## trigonal CdHgSTe [P3m1, No. 156], (11-20) surface, 4.4 Å thick film
HSE06 results
ionization potential: 6.09 eV

## monoclinic NaLiCoAlO4 [Cm, No. 8]
PET-OMat-S+D3(BJ) (machine-learned potential) results
bulk modulus: 143 GPa

## trigonal Si3GeSn2 [P3m1, No. 156], neutral silicon self-interstitial, 24-site supercell, all Δμ = 0 relative to the elemental phases
PBEsol results
remark: doubtful: it includes the strain energy of another functional's geometry
formation energy: 2.29 eV

## tetragonal Li4BaP2 [I4_1/amd, No. 141]
PBEsol results
bulk modulus: 30 GPa

## cubic perovskite KNbO3
PW91 results
volume: 12.9 Å³/atom
experiment: KNbO3 (P4mm): volume = 12.98 Å³/atom (diffraction)

## orthorhombic NbW [Cmme, No. 67], (110) surface, 9.2 Å thick film
PBEsol results
surface energy: 3.26 J/m2

## monoclinic Nb3Ag [P2/m, No. 10], neutral vacancy on the silver sublattice, 32-atom host supercell
r2SCAN results
density of states within about 0.4 eV of the Fermi level: 0.848 states/eV per atom

## CsCl-type ScAg, (110) surface, 14.6 Å thick film
PBE results
surface energy: 1.11 J/m2